Calculated properties

Calculations on SrMo2O4 in P21/m with r²SCAN yield a mass density of 5.70 g/cc, an energy relative to the most stable decomposition products of 183 meV per atom and an E_coh of 5.68 eV atom⁻¹.
With r2SCAN+U+rVV10, we obtain for Ga2SnVO4 in P21/m a mass density of 5.83 g/cc, an energy relative to the most stable decomposition products of 109 meV per atom and a total DOS at the Fermi energy of 0.22 per eV per atom.
Calculations on SiO2 in I-43m with r2SCAN+rVV10 yield a mean atomic volume of 18.4 Å³/atom. Experiment gives SiO2 (P3121) a volume of 12.62 Å³/atom (diffraction).
With r²SCAN, we obtain for BaCu4O5 in Pmma a mass density of 5.27 g/cc, an energy relative to the most stable decomposition products of 49 meV per atom and an E_coh of 4.34 eV atom⁻¹.
With r²SCAN, we obtain for Ba3SnO in Cmcm a bulk modulus B of 34 GPa.
Calculations on CdSb₂Sn in P3m1 with r2SCAN+rVV10 yield a mean atomic volume of 34.6 Å³/atom.
Calculations on Mg₅Se₃ in P-3m1 with r2SCAN+rVV10 yield a total magnetic moment per atom of 0.00 μB per atom.
With HSE06, we obtain for CrCs₁₀FN₁₅O₅ in P1 a computed direct band gap of 1.65 eV and a computed E_gap with SO coupling of 1.65 eV.